Zr2N [P42/mnm]
functional: r²SCAN
V/N: 16 Å3/atom

Cd2GeAs4 [Pnma], interstitial C
functional: r2SCAN, against HSE06's band edges
acceptor CTL w.r.t. VBM: 0.33 eV
depth ΔE of the deepest defect level from the closer of Ec and Ev: 0.33 eV

CdAlSbSe [Pca21], (010) facet
functional: band alignment in G0W0 (on r2SCAN's bands)
G0W0 ionization potential: 5.90 eV
depth of the G0W0 conduction band minimum below the vacuum level at the most stable surface: 3.88 eV

delafossite PdCrO2
functional: r²SCAN
net spin moment: 0.0 Bohr magnetons per atom

KAsS2 [Cc]
functional: HSE
theoretical Eg^dir: 2.82 eV
theoretical Eg^SOC: 2.76 eV

YAlO3 [Pnma], (100) surface
functional: r²SCAN
adsorption energy of intact H2 (r²SCAN): -0.17 eV

Cu8CoGa7O16 [P1]
functional: r²SCAN
remark: the magnetic order is undecided
net spin moment: 0.1 Bohr magnetons per atom

HoBiSe3 [Pnma], (100) surface
functional: HSE06, as a correction to r2SCAN+rVV10
remark: 4f levels left out
HSE06 ionisation potential (IP) for the lowest-energy facet: 5.71 eV
electron affinity (EA) from the HSE06 hybrid functional: 3.82 eV

VSb7As24Te48 [Cm]
functional: r2SCAN+rVV10
remark: the magnetic order is undecided
largest atomic magnetic moment: 2.13 μB
magnetization: 0.01 T
FM stabilisation energy against the most favourable competing order: 0.0 meV per magnetic atom

Ba8Zn7Pt(CO3)8F16 [Pm]
functional: r²SCAN
net spin moment: 0.0 Bohr magnetons per atom

Ba3Ga3N5 [C2/c]
functional: r2SCAN+rVV10
V/N: 17 Å3/atom
experiment: volume = 17.38 Å³/atom (293 K, diffraction)

TaMoTe4 [Pmn21]
functional: r2SCAN+D4, from the Fermi surface
⟨ħω_p⟩: 2.25 eV

Pd4AlSi [Pmc21], (010) surface
functional: r²SCAN
surface energy: 1.5 J m⁻²

ordered CuGa0.5Al0.5Se2 [I-4], (102) facet
functional: r²SCAN
surface energy: 0.5 J m⁻²

Ni3B [Pnma], (210) facet, no spin
functional: LDA
surface energy: 3.2 J m⁻²

Tl3AsO4 [P63]
functional: HSE
theoretical Eg^dir: 3.75 eV
theoretical Eg^SOC: 3.47 eV
D_calc: 6.56 g/cm^3
ΔE vs. competing phases: -108 meV atom⁻¹

Bi8Al7Cr(BO3)16 [P1]
functional: r²SCAN
shear modulus: 20 GPa
elastic modulus: 49 GPa

PmIrSi2 [Cmcm], (101) facet
functional: r²SCAN
surface energy: 1.5 J m⁻²

Y4Hf4ON7 [R3m], no spin
functional: r²SCAN
V/N: 13 Å3/atom

Ga3AsTe2Se [Cm], substitutional bismuth impurity at the tellurium site (Bi_{Te})
functional: the study of a defect (r2SCAN+rVV10, against HSE06's band edges)
formation energy of the defect with the Fermi level at mid-gap, under growth conditions that favour it: 1.46 eV

MnGe [P213]
functional: r²SCAN
stabilisation energy of non-collinear magnetic order with respect to the lowest-energy collinear order: 0.0 meV per magnetic atom
energy lowering due to spin noncollinearity with the structure frozen: 0.0 meV per magnetic atom
energy gain of noncoplanar order over the lowest coplanar or collinear state: 0.0 meV per magnetic atom
energy gain of the lowest magnetic state found (collinear or noncollinear) over the trial's own order: 0.0 meV per magnetic atom
net magnetisation per magnetic atom with non-collinear spins allowed: 0.00 μB
magnetization allowing for noncollinear spins: 0.00 T

Bi(N3)3 [R-3]
functional: G0W0 from r2SCAN (with r2SCAN's spin-orbit coupling added)
theoretical Eg^dir (G0W0+SOC): 3.67 eV
smallest vertical gap minus band gap by single-shot GW including spin-orbit effects: 0.02 eV

Zr3NiC [Cmcm]
functional: r²SCAN
shear modulus: 76 GPa
elastic modulus: 194 GPa

Sr4CuFe3O12 [Im-3m]
functional: r2SCAN+U
D_calc: 5.64 g/cm^3
ΔE vs. competing phases: 41 meV atom⁻¹
electronic DOS g(EF): 0.33 per eV per atom

CuAlSiO4 [I-4]
functional: r²SCAN
net spin moment: 0.0 Bohr magnetons per atom

TaSb3O8 [Pc]
functional: r2SCAN+rVV10
D_calc: 7.10 g/cm^3
ΔE vs. competing phases: 0 meV atom⁻¹
E_coh per atom: 5.27 eV/atom

PbMg7Sb8F40 [P1], (010) facet
functional: r²SCAN
surface energy: 0.3 J m⁻²

BaPd2P4 [I4/mmm]
functional: r²SCAN
D_calc: 5.64 g/cm^3
ΔE vs. competing phases: 21 meV atom⁻¹
E_coh per atom: 4.16 eV/atom
electronic DOS g(EF): 0.24 per eV per atom

Ga4GeAs2Te [I-42m]
functional: HSE
theoretical Eg^dir: 1.00 eV
theoretical Eg^SOC: 0.84 eV

Dy2MgCo2 [Immm]
functional: r²SCAN
remark: 4f moments left out
net spin moment: 0.0 Bohr magnetons per atom

Sc8PtIn23 [P4/mmm], dilute Pt dopant
functional: r²SCAN
dopant solution energy: -1.33 eV
enthalpy of solution of the dopant at saturation: 0.46 eV
change in supercell volume induced by a single dopant atom: -18.1 Å3
solute-vacancy binding energy: 0.04 eV

LiIrO4 [P21/c]
functional: r²SCAN
net spin moment: 0.0 Bohr magnetons per atom